Measurements on ScF3 (Pm-3m) find a refractive index of 1.401 (at 589 nm).
Q: What does HSE06 give for cubic ScF3?
A: The clamped-ion dielectric permittivity ε(∞) is 2.01, the refractive index n is 1.42, the birefringence magnitude is 0.000, the optical reflectivity at photon energies below E_g is 0.030 and the clamped-ion polarisability is 3.95 Å³ per formula unit.

Q: What does r2SCAN give for RbNaTiO3 [C2/c]?
A: The clamped-ion dielectric permittivity ε(∞) is 3.20, the ionic dielectric constant is 6.71, the refractive index n is 1.79, the birefringence magnitude is 0.227, the optical reflectivity at photon energies below E_g is 0.080 and the clamped-ion polarisability is 9.00 Å³ per formula unit.

Task: estimate the HSE06 result for FeSi4As4 [P1].
Answer: clamped-ion dielectric permittivity ε(∞) 14.3, refractive index n 3.78, birefringence magnitude 0.195, optical reflectivity at photon energies below E_g 0.338 and clamped-ion polarisability 31.4 Å³ per formula unit

Experiment gives SnSe2 (P-3m1) an electronic permittivity of 9.4 (along c), a refractive index of 2.88 (along c) and a size of the birefringence of 0.38 (CdI2 type, single crystal, at 1000 nm).
Q: What does HSE06 give for 1T-SnSe2 [P-3m1]?
A: The clamped-ion dielectric permittivity ε(∞) is 8.70, the refractive index n is 2.95, the birefringence magnitude is 0.477, the optical reflectivity at photon energies below E_g is 0.244 and the clamped-ion polarisability is 13.6 Å³ per formula unit.

Q: What does HSE06 give for demicheleite-(Cl) (BiSCl)?
A: The clamped-ion dielectric permittivity ε(∞) is 6.47, the refractive index n is 2.54, the birefringence magnitude is 0.458, the optical reflectivity at photon energies below E_g is 0.190 and the clamped-ion polarisability is 11.9 Å³ per formula unit.

Q: What does HSE06 give for ZrSeS2 [P21/m]?
A: The clamped-ion dielectric permittivity ε(∞) is 7.12, the refractive index n is 2.67, the birefringence magnitude is 0.661, the optical reflectivity at photon energies below E_g is 0.207 and the clamped-ion polarisability is 14.3 Å³ per formula unit.

Task: estimate the HSE06 result for KYbSiS4 [P21].
Answer: clamped-ion dielectric permittivity ε(∞) 4.17, refractive index n 2.04, birefringence magnitude 0.268, optical reflectivity at photon energies below E_g 0.117 and clamped-ion polarisability 21.2 Å³ per formula unit

Q: What does HSE06 give for Sr2MgCrN4 [Pmmn]?
A: The clamped-ion dielectric permittivity ε(∞) is 5.26, the refractive index n is 2.29, the birefringence magnitude is 0.141, the optical reflectivity at photon energies below E_g is 0.154 and the clamped-ion polarisability is 16.8 Å³ per formula unit.

Task: estimate the HSE06 result for Ba2HfSe2S2 [I4/mmm].
Answer: clamped-ion dielectric permittivity ε(∞) 6.31, refractive index n 2.51, birefringence magnitude 0.057, optical reflectivity at photon energies below E_g 0.185 and clamped-ion polarisability 30.4 Å³ per formula unit

Q: What does r2SCAN give for Na2PdSe2 [Cmc21]?
A: The clamped-ion dielectric permittivity ε(∞) is 7.27, the ionic dielectric constant is 5.20, the refractive index n is 2.70, the birefringence magnitude is 1.061, the optical reflectivity at photon energies below E_g is 0.211 and the clamped-ion polarisability is 18.2 Å³ per formula unit.

Q: What does PBEsol+U give for Ba6Ni5O15 [R32]?
A: The clamped-ion dielectric permittivity ε(∞) is 6.21, the ionic dielectric constant is 13.3, the refractive index n is 2.49, the birefringence magnitude is 0.460, the optical reflectivity at photon energies below E_g is 0.183 and the clamped-ion polarisability is 53.6 Å³ per formula unit.

Task: estimate the r2SCAN result for BaSr2O3 [Immm].
Answer: clamped-ion dielectric permittivity ε(∞) 3.66, ionic dielectric constant 24.7, refractive index n 1.91, birefringence magnitude 0.008, optical reflectivity at photon energies below E_g 0.098 and clamped-ion polarisability 12.5 Å³ per formula unit

Q: What does r²SCAN and r²SCAN+rVV10 give for C4H7N8NaO3 [P-1]?
A: The clamped-ion dielectric permittivity ε(∞) is 2.67, the ionic dielectric constant is 1.74, the refractive index n is 1.63, the birefringence magnitude is 0.324, the optical reflectivity at photon energies below E_g is 0.058 and the clamped-ion polarisability is 18.4 Å³ per formula unit.

In the lab, HgTe (F-43m) shows a refractive index of 3.7. In the lab, HgTe (zincblende, F-43m) shows an electronic permittivity of 15.2 (77 K).
Q: What does r²SCAN and r²SCAN+rVV10 give for HgTe [P3221]?
A: The clamped-ion dielectric permittivity ε(∞) is 14.6, the ionic dielectric constant is 18.2, the refractive index n is 3.82, the birefringence magnitude is 0.548, the optical reflectivity at photon energies below E_g is 0.343 and the clamped-ion polarisability is 12.1 Å³ per formula unit.

Q: What does r2SCAN give for AuAlS2 [R-3m]?
A: The clamped-ion dielectric permittivity ε(∞) is 7.03, the ionic dielectric constant is 2.68, the refractive index n is 2.65, the birefringence magnitude is 0.363, the optical reflectivity at photon energies below E_g is 0.205 and the clamped-ion polarisability is 12.4 Å³ per formula unit.

Task: estimate the HSE06 result for HgCdO2 [C2/m].
Answer: clamped-ion dielectric permittivity ε(∞) 4.62, refractive index n 2.15, birefringence magnitude 0.340, optical reflectivity at photon energies below E_g 0.133 and clamped-ion polarisability 8.46 Å³ per formula unit

Task: estimate the r2SCAN result for BiGa3(BO3)4 [R32].
Answer: clamped-ion dielectric permittivity ε(∞) 3.71, ionic dielectric constant 9.80, refractive index n 1.93, birefringence magnitude 0.099, optical reflectivity at photon energies below E_g 0.100 and clamped-ion polarisability 22.1 Å³ per formula unit

Task: estimate the r2SCAN result for Ca4TiN4 [P-1].
Answer: clamped-ion dielectric permittivity ε(∞) 5.65, ionic dielectric constant 10.0, refractive index n 2.38, birefringence magnitude 0.072, optical reflectivity at photon energies below E_g 0.166 and clamped-ion polarisability 20.5 Å³ per formula unit

Task: estimate the HSE06 result for NiCoGeO4 [Imma].
Answer: clamped-ion dielectric permittivity ε(∞) 4.10, refractive index n 2.03, birefringence magnitude 0.009, optical reflectivity at photon energies below E_g 0.115 and clamped-ion polarisability 8.64 Å³ per formula unit

Task: estimate the r²SCAN and r²SCAN+rVV10 result for BaCaZnP2 [Cmc21].
Answer: clamped-ion dielectric permittivity ε(∞) 8.85, ionic dielectric constant 8.21, refractive index n 2.97, birefringence magnitude 0.043, optical reflectivity at photon energies below E_g 0.247 and clamped-ion polarisability 21.2 Å³ per formula unit

Task: estimate the HSE06 result for Ca2HfZrO6 [P21/c].
Answer: clamped-ion dielectric permittivity ε(∞) 3.93, refractive index n 1.98, birefringence magnitude 0.015, optical reflectivity at photon energies below E_g 0.109 and clamped-ion polarisability 15.1 Å³ per formula unit

Q: What does r2SCAN give for pyrochlore La2Sn2O7?
A: The clamped-ion dielectric permittivity ε(∞) is 4.19, the ionic dielectric constant is 12.5, the refractive index n is 2.05, the birefringence magnitude is 0.000, the optical reflectivity at photon energies below E_g is 0.118 and the clamped-ion polarisability is 19.0 Å³ per formula unit.

Task: estimate the r²SCAN+rVV10 and PBEsol+U result for ZnMnTe2 [P-4m2].
Answer: clamped-ion dielectric permittivity ε(∞) 7.85, ionic dielectric constant 2.34, refractive index n 2.80, birefringence magnitude 0.018, optical reflectivity at photon energies below E_g 0.225 and clamped-ion polarisability 19.5 Å³ per formula unit

Task: estimate the HSE06 result for Mg2SeS [P-4m2].
Answer: clamped-ion dielectric permittivity ε(∞) 4.01, refractive index n 2.00, birefringence magnitude 0.001, optical reflectivity at photon energies below E_g 0.111 and clamped-ion polarisability 11.7 Å³ per formula unit